First-principles data

In the lab, NbN (hexagonal epsilon, P63/mmc) shows a shear modulus of 201 GPa (ceramic, 300 K, ultrasonic measurements). In the lab, NbN (phase not stated) shows a Young's modulus of 493 GPa. With DFT-PBEsol, we obtain for δ′-NbN (space group P63/mmc, #194) a density of states within about 0.2 eV of the Fermi level of 0.202 states/eV per atom, a mean Fermi velocity of 4.733 10⁵ m/s, a shear modulus (Hill average) of 209.2 GPa, a Young's modulus (Hill average) of 521.3 GPa, an elastic constant C11 of 615.2 GPa and an elastic constant C12 of 230.1 GPa. With DFT-r2SCAN, we obtain for trigonal CaTiO2Te (space group P3m1, #156) (+6.75% shear strain between [0001] and [1-100]) a density of states within about 0.2 eV of the Fermi level of 0.134 states/eV per atom, an energy relative to the unstrained cell of 10.48 meV/atom and a shear stress of 2.740 GPa. Calculations on CrMn2GaN (space group P4/mmm) (-3% biaxial strain in the (001) plane) with DFT (LDA) yield a density of states within about 0.2 eV of the Fermi level of 0.932 states/eV per atom, a spin polarisation near the Fermi level of 12.21 %, a largest spin moment on one atom of 0.805 μB and a mean in-plane stress, positive in tension of -21.48 GPa. Calculations on Ir3Pb2Se2 (space group R-3m) with r2SCAN+rVV10 yield a density of states within about 0.2 eV of the Fermi level of 0.268 states/eV per atom.